Calculated properties

Calculations on TaV$_2$C$_2$ [R-3m, rhombohedral] with r2SCAN yield a density of states within about 0.2 eV of the Fermi energy of 0.499 states/eV per atom, a ħω_p (directional average) of 4.789 eV, a Drude plasma frequency for light polarized in the basal plane of 4.722 eV, a Drude plasma energy ħω_p along the c axis of 4.921 eV, a ρ × λ (directional average) of 10.26 10⁻¹⁶ Ω m² and a resistivity–mean free path product in the basal plane of 10.46 10⁻¹⁶ Ω m².

Calculations on Ta$_4$NbCN$_4$ [P3m1, trigonal] with PBEsol yield an elastic constant C$_{33}$ of 844.4 GPa, an elastic constant C$_{44}$ of 215.9 GPa, an isotropic Poisson ratio (VRH) of 0.223, a polycrystalline longitudinal sound velocity of 6.938 km/s, a speed of sound (shear waves, polycrystal) of 4.145 km/s and a θ$_D$ from elastic constants of 618.8 K.

With ωB97X, we obtain for Sr$_6$Bi$_3$IBr$_2$ [C2/m, monoclinic] a calculated direct band gap of 4.782 eV.

With HISS, we obtain for InGaAs$_2$ [Cm, monoclinic] ((001) biaxial strain, ε = +0.75%) a calculated direct band gap of 1.050 eV, an elastic strain energy of 1.138 meV/atom and an average of the two in-plane principal stresses (tension taken as positive) of 0.959 GPa. Experimentally, unstrained Ga0.5In0.5As (alloy, F-43m) has a band gap of 0.81 eV.

With PBEsol, we obtain for Ga$_3$In$_2$P$_4$Sb [Cm, monoclinic] (remark: without LO-TO splitting) a highest phonon wavenumber at q = 0 (without LO–TO splitting) of 359 1/cm.

With r²SCAN+rVV10, we obtain for Sr$_3$PbO$_4$ [Amm2, orthorhombic] (remark: doubtful: the cell and its end members may not have kept one structure) a PbO–SrO mixing energy (Pbcm endmembers as reference) of 8.830 meV/atom.

With rev-vdW-DF2, we obtain for berndtite (tin disulfide) [P-3m1, trigonal] (under uniaxial strain of -1% in the [1-100] direction) an elastic strain energy of 0.861 meV/atom and an applied uniaxial stress (σ > 0 for tension) of -1.115 GPa.

With B3PW91, we obtain for cinnabar-type mercuric oxide (under uniaxial strain of +0.8% in the [0001] direction) a calculated direct band gap of 3.133 eV.

Calculations on TaAl$_2$ [P6/mmm, hexagonal] with TM yield an average volume per atom of 15.9 Å³/atom.

Calculations on In2Se [P-3m1] (-1.5% biaxial strain in the (11-20) plane, other dimensions held) with HSE06 (remark: without LO-TO splitting) yield a highest phonon wavenumber at q = 0 (without LO–TO splitting) of 125 1/cm.

With r2SCAN, we obtain for Ga$_3$NAs$_2$ [I-4m2, tetragonal] (+1.5% biaxial (001) strain at constant perpendicular cell length) an elastic strain energy of 5.610 meV/atom and an average of the two in-plane principal stresses (tension taken as positive) of 3.136 GPa.

With HSE06, we obtain for SrPdF$_6$ [Fm-3m, cubic] an isotropic Poisson ratio (VRH) of 0.336.

Calculations on MgGa$_2$SnAs$_4$ [I-42m, tetragonal] with HSE06 yield an enthalpy of formation of -0.41 eV per atom.

With r2SCAN, we obtain for Ag3LuBr6 [R3] (remark: doubtful) a directionally averaged hole effective mass (harmonic mean) of 1.942 mₑ.

With PET-OMat-S (machine-learned potential), we obtain for Cd$_4$SnS$_5$ [I4/mmm, tetragonal] a wavenumber of the lowest-lying optical phonon at the Brillouin zone centre (negative if imaginary) of 38.68 1/cm.

With r²SCAN+D3(BJ), we obtain for orthorhombic zinc silicon nitride ((001) biaxial strain, ε = -0.5%) a wavenumber of the lowest-lying optical phonon at the Brillouin zone centre (negative if imaginary) of 146.9 1/cm, a direction-averaged optical dielectric constant of 4.769 and a n$_∞$ (orientational average) of 2.184. As measured, ZnSiN2 (Pna21) has a refractive index of 2.205 (film, at 676.4 nm, along c, TE max guided mode, assumed to be n_z).

With r2SCAN, we obtain for MgZn$_2$Se$_3$ [I-4m2, tetragonal] (-3% biaxial (001) strain at constant perpendicular cell length) a ⟨d$_{NN}$⟩ of 2.430 angstrom, a minimum first-shell coordination distance d$_{min}$ of Mg of 2.501 angstrom and a distance from Mg to its farthest first-shell neighbor of 2.501 angstrom.

With HSE06, we obtain for LaGeN$_2$F [Cmcm, orthorhombic] (-2.4% uniaxial deformation along [100], cell otherwise fixed) a ⟨d$_{NN}$⟩ of 2.035 angstrom, a minimum first-shell coordination distance d$_{min}$ of F of 2.587 angstrom and a distance from F to its farthest first-shell neighbor of 3.222 angstrom.

Calculations on CuNiO$_2$ [Pmmm, orthorhombic] with SevenNet-0 (machine-learned potential) yield an average volume per atom of 9.2 Å³/atom.

Calculations on GaMoO$_4$F [P4/nmm, tetragonal] (under 8 GPa) with r2SCAN yield a wavenumber of the lowest-lying optical phonon at the Brillouin zone centre (negative if imaginary) of -138.3 1/cm.

Calculations on Nb$_2$WSi$_6$ [C222, orthorhombic] with PBEsol+SOC yield a density of states within about 0.2 eV of the Fermi energy of 0.306 states/eV per atom.

With optB88-vdW, we obtain for 1T-tantalum disulfide (under uniaxial strain of +3.6% in the [11-20] direction) an average volume per atom of 20.1 Å³/atom. Experiment gives unstrained TaS2 (Fmm2) a volume of 35.06 Å³/atom (diffraction).

With CAM-B3LYP, we obtain for Hf$_4$TiS$_6$Se$_4$ [P3m1, trigonal] a calculated direct band gap of 3.447 eV.

With r2SCAN, we obtain for cubic Cs2NaRhF6 [Fm-3m, cubic] a calculated band gap of 2.53 eV.